| Formula | Space group | Method | Volume [Å³ per atom] | measured |
|---|---|---|---|---|
| Ba2YTaO6 | Fm-3m | PBE | 15.4 | - |
| BeIrWB$_{3}$ | Pmc2$_{1}$ | r2SCAN | 9.7 | - |
| ZnNa$_{5}$SiP | R3m | r2SCAN | 22.8 | - |
| ScRbO$_{2}$ | P6$_{3}$/mmc | r2SCAN+rVV10 | 14.4 | volume = 14.63 Å³/atom (diffraction) |
| YAg2In | Fm-3m | r2SCAN | 21.0 | volume = 20.66 Å³/atom (diffraction) |
| BiOCl | P4/ncc | r2SCAN | 22.0 | BiOCl (P4/nmm): volume = 18.59 Å³/atom (diffraction) |
| FeCa$_{2}$F$_{6}$ | Immm | r2SCAN | 12.5 | - |
| Li2ZnSiS4 | I-4 | r2SCAN | 19.4 | - |
| double perovskite IrNiSr$_{2}$O$_{6}$ | P2$_{1}$/c | r2SCAN+U | 12.2 | - |
| PtCs$_{2}$O$_{2}$ | Immm | r2SCAN+rVV10 | 20.0 | - |
| PtGeAs | P2$_{1}$3 | r2SCAN | 18.4 | - |
| CoRbBr$_{3}$ | Pm$\bar{3}$m | r2SCAN+U | 28.6 | - |
| MnZr | P4/mmm | r2SCAN | 18.9 | - |
| TlO | P4mm | rev-vdW-DF2 | 20.8 | - |
| Nb$_{4}$Ag$_{2}$Na$_{5}$O$_{8}$ | P$\bar{3}$m1 | r2SCAN | 12.2 | - |
| Sc$_{2}$ClF$_{5}$ | Amm2 | r2SCAN+rVV10 | 19.8 | - |
| HfRb$_{2}$F$_{6}$ | P$\bar{3}$m1 | HSE06 | 18.1 | volume = 17.43 Å³/atom (diffraction) |
| ordered CsI$_{0.8}$Cl$_{0.2}$ | P4/mmm | r2SCAN+rVV10 | 44.1 | - |
| NaTa3O8 | I-4 | r2SCAN | 10.9 | NaTa3O8 (Ibam): volume = 11.05 Å³/atom (diffraction) |
| Si$_{2}$F$_{7}$ | C2/m | r2SCAN+D4 | 14.9 | - |
| ZnCa | Pm$\bar{3}$m | r2SCAN+rVV10 | 24.0 | - |
| Na8Pd9Pb3 | Cmm2 | r2SCAN | 20.7 | - |
| Os$_{2}$LiP$_{2}$ | I4/mmm | PBE | 15.1 | - |
| InMg$_{4}$Ca$_{5}$ | P4/mmm | r2SCAN | 30.6 | - |